First-principles data

compound & symmetry & case & theory & remark & result & observed \\
\hline
Sn6Te5Se & C2/m & - & SevenNet-0 (machine-learned potential) & without LO-TO splitting & highest zone-center phonon frequency 129 cm⁻¹ & - \\
MgTa2O6 & C2/m & on the lattice of MgV2O6 & r²SCAN & - & onset of strong absorption (10 per μm) 5.372 eV; reflectance at 589 nm 11.34 %; refractive index at 589 nm 2.016; extinction coefficient at 589 nm 0.000; refractive index at 193 nm 2.563; extinction coefficient at 193 nm 0.882 & unstrained MgTa2O6 (P42/mnm): refractive index = 2.07 (in the basal plane, direct focusing in a polarizing microscope) \\
ordered Li₂PdGa₀.₅Al₀.₅ & No. 187 & - & GGA-PBEsol & - & formation energy -0.4 eV per atom & - \\
CeAg3Sb2 & P-3m1 & - & GGA-PBEsol & - & density 8.862 g/cm³; mean distance to the nearest neighbour 2.854 Å; lattice constant a 4.602 Å; lattice constant c 7.224 Å; mean distance from the Ce site to its 6 nearest neighbours 3.156 Å & - \\
PdLa₂BaO₅ & No. 127 & - & GGA-PBEsol & - & reflectance at 589 nm 20.10 %; refractive index at 589 nm 2.626; extinction coefficient at 589 nm 0.000; refractive index at 193 nm 2.139; extinction coefficient at 193 nm 1.139 & - \\
SnVZrS₆ & No. 156 & - & r²SCAN+rVV10 & - & density 3.952 g/cm³; mean distance to the nearest neighbour 2.506 Å; lattice constant a 3.562 Å; lattice constant c 17.33 Å; mean distance from the V site to its 6 nearest neighbours 2.431 Å & - \\
MoBr₃ & No. 221 & - & AM05 & not the ground state; doubtful & net magnetic moment 0.0 μB per atom & - \\
ordered Sn₀.₅Si₃.₅Ge₃C & No. 160 & +1.6% biaxial strain in the (0001) plane, other dimensions held & r²SCAN & - & energy relative to the unstrained cell 6.693 meV/atom; mean in-plane stress, positive in tension 3.472 GPa & - \\
NiCuCs₂Cl₆ & No. 164 & - & r²SCAN & doubtful & spin polarisation near the Fermi level -100 % & - \\
CaLaNi4Ge4 & P4/mmm & - & HSE & - & density of states within about 0.2 eV of the Fermi level 0.463 states/eV per atom & - \\
Cd₆MgS₇ & No. 160 & +1.5% biaxial strain in the (0001) plane, other dimensions held & GGA-PBEsol & - & computed smallest direct gap 1.173 eV & - \\
PtSbS & No. 198 & at 6 GPa & r²SCAN & - & density of states within about 0.4 eV of the Fermi level 0.392 states/eV per atom & - \\
Mn2Rh3Sb & P-3m1 & +3% biaxial strain in the (0001) plane, other dimensions held & GGA-PBEsol & - & density of states within about 0.2 eV of the Fermi level 0.596 states/eV per atom; spin polarisation near the Fermi level -0.73 %; largest spin moment on one atom 3.835 μB; magnetocrystalline anisotropy (positive for an easy axis) -0.038 meV/atom; magnetocrystalline anisotropy per volume (positive for an easy axis) -0.395 MJ/m³; orbital moment of the most magnetic element 0.020 μB & - \\
CdLiAgSiSe₄ & No. 82 & - & GGA-PBEsol & - & density 4.900 g/cm³; mean distance to the nearest neighbour 2.403 Å; lattice constant a 5.744 Å; lattice constant c 11.73 Å; mean distance from the Li site to its 4 nearest neighbours 2.497 Å & - \\
BaTeWO₆ & No. 143 & - & r²SCAN & - & computed smallest direct gap 3.541 eV & - \\
Nb & Im-3m & - & PBEsol+DMFT & - & largest lasting moment of a d shell in the paramagnet 0.164 μB; largest instantaneous moment of a d shell 1.746 μB; mass enhancement of the quasiparticles 1.126 & - \\